Q: What does r²SCAN give for Hg1 Na1 Rb1 Sn1 Te4 in I-4, #82?
A: The atomic volume is 39 Å³/atom.

Q: What does r2SCAN+U+rVV10 give for PbCu2O3 in Pmmn?
A: The atomic volume is 14 Å³/atom.

Task: estimate the r²SCAN result for NdSBr in P21/c.
Answer: atomic volume 29 Å³/atom
As measured, it has a volume of 27.81 Å³/atom (diffraction).

Q: What does r²SCAN give for Cs4GaAlBi4 in P21/m?
A: The atomic volume is 46 Å³/atom.

Task: estimate the vdW-DF3-opt2 result for As1 Hf2 N2 in R-3m, #166.
Answer: atomic volume 15 Å³/atom

Q: What does r²SCAN give for Cs1 N2 V1 in Fd-3m, #227?
A: The atomic volume is 18 Å³/atom.

Q: What does r2SCAN+rVV10 give for ordered Tl2SiTe2.5Se0.5 in P-1, #2?
A: The atomic volume is 32 Å³/atom.

Task: estimate the HSE result for ε-In2S3.
Answer: atomic volume 22 Å³/atom
In the lab, it shows a volume of 21.83 Å³/atom (diffraction).

Task: estimate the r²SCAN result for Au1 Be2 Cu1 in Fm-3m, #225.
Answer: atomic volume 11 Å³/atom

Q: What does GGA-PBEsol give for Mo2GaC MAX phase?
A: The atomic volume is 13 Å³/atom.

Q: What does r2SCAN+rVV10 give for Ba2 In1 Li1 Te3 in P3m1, #156?
A: The atomic volume is 38 Å³/atom.

Q: What does r²SCAN give for Ag1 Cu1 Si1 Sr1 Te4 in P3_1, #144?
A: The atomic volume is 31 Å³/atom.

Q: What does r2SCAN+rVV10 give for Sb1 Te1 in Fm-3m, #225?
A: The atomic volume is 31 Å³/atom.

Q: What does HSE give for Ge2 Hf1 Lu4 O12 in Cm, #8?
A: The atomic volume is 12 Å³/atom.

Task: estimate the r²SCAN result for zircon-type ScVO4 in I4_1/amd, #141.
Answer: atomic volume 12 Å³/atom
In the lab, ScVO4 (I41/amd) shows a volume of 11.72 Å³/atom (diffraction).

Task: estimate the r2SCAN+rVV10 result for Hg1 In2 Te4 in I-42m, #121.
Answer: atomic volume 35 Å³/atom
Measurements on Hg1 In2 Te4 (I-4) find a volume of 33.81 Å³/atom (diffraction).